Crystal, Space group, Case, observed, Method, Remark, Result
monoclinic SnSi3C2Ge2, "Cm, monoclinic", -1% (001) biaxial strain, -, DFT (PBE), -, average volume per atom 16.6 Å3/atom
tetragonal ZrNbC2, "P4/mmm, tetragonal", -, -, PET-MAD-S 1.6 (machine-learned potential), -, average volume per atom 12.1 Å3/atom
orthorhombic CsGaMnO4, "Imm2, orthorhombic", -, -, r2SCAN meta-GGA, -, largest atomic spin magnetic moment 2.830 μ_B
La2IrAuSi2, Imm2, +1.5% uniaxial strain along [100], -, PET-OMAD-S (machine-learned potential), -, average volume per atom 22.1 Å3/atom
wurtzite zinc sulphide, "P63mc, hexagonal", -2.4% (0001) biaxial strain, unstrained ZnS (P63mc): volume = 19.81 Å³/atom (diffraction), PET-OMat-S (machine-learned potential), -, average volume per atom 19.5 Å3/atom
rhombohedral Li3Al2, "R-3m, rhombohedral", -, -, r2SCAN meta-GGA, -, average volume per atom 16.1 Å3/atom
tetragonal SnGeO4, "P-421m, tetragonal", -, -, DFT (PBEsol), -, average volume per atom 10.8 Å3/atom
rhombohedral Cr3V2N5, "R-3m, rhombohedral", at 15 GPa, -, DFT (PBEsol), doubtful, density of states within about 0.2 eV of the Fermi energy 0.656 states/eV per atom
monoclinic In4Ga4SSe7, "Pm, monoclinic", +1.2% axial strain in the [010] direction, -, HSE06@PBE, -, theoretical lowest direct bandgap 1.111 eV
orthorhombic In2AlAs2Sb, "Imm2, orthorhombic", -, -, r2SCAN meta-GGA, -, effective mass of electrons 0.04 m₀
AgCu2Al, P-6m2, -, -, RPBE, doubtful, density of states within about 0.2 eV of the Fermi energy 0.202 states/eV per atom
tetragonal Ba3O2Se, "I4/mmm, tetragonal", -, -, DFT (PBEsol), -, enthalpy of formation -2.15 eV per atom
AgNbO3, Fd-3m, -, "AgNbO3 (Pbcm): volume = 12.15 Å³/atom (292 K, diffraction)", r2SCAN meta-GGA, -, average volume per atom 14.1 Å3/atom
cubic LiCuS, "F-43m, cubic", at 12 GPa, -, PBEsol+U, -, low-frequency dielectric constant 8.5
trigonal Ga5Al3Se8, "P3m1, trigonal", -, -, PET-MAD-S 1.6+D3(BJ) (machine-learned potential), -, enthalpy of formation -0.74 eV per atom
monoclinic CrMnP2S6, "C2, monoclinic", +0.5% (001) biaxial strain, -, rev-vdW-DF2, "doubtful: the average over energy may be far from the value at the Fermi level itself, and can even change the other way", density of states within about 0.2 eV of the Fermi energy 0.225 states/eV per atom; spin polarisation in the vicinity of the Fermi level -88.18 %
zinc-blende silicon carbide, -, -, volume = 10.35 Å³/atom (diffraction), vdW-DF-C09, -, average volume per atom 10.6 Å3/atom
tetragonal HfZr2TiSe8, "I-42m, tetragonal", -, -, DFT (PBE), -, crystal density 6.019 g cm⁻³; mean NN distance 2.585 Å; lattice parameter along the a axis 6.523 Å; c 13.49 Å; average distance from the Se site to its first coordination shell 2.644 Å
Pt4Au3, R3m, +1% uniaxial strain along [0001], -, DFT-LDA, -, density of states within about 0.2 eV of the Fermi energy 0.915 states/eV per atom; σ_uniaxial (tensile > 0) 1.820 GPa
CuAu-ordered Ga2PAs, P-4m2, -3% biaxial strain in the (001) plane, -, GFN1-xTB (tight binding), -, average volume per atom 22.4 Å3/atom
Pt3Zn, Pm-3m, on the lattice of Ag3Zn, -, AM05, -, theoretical bandgap 0.00 eV
Sc2InYN4, P2/m, -, -, PET-OMat-S (machine-learned potential), -, compression modulus 173 GPa
orthorhombic W3MoO12, "Amm2, orthorhombic", -1.2% axial strain in the [010] direction, -, DFT (PBE), -, average volume per atom 14.3 Å3/atom
Sr2TiNbO6, I4/m, -, -, PW91, doubtful: it includes the strain energy of another functional's geometry, enthalpy of formation -3.17 eV per atom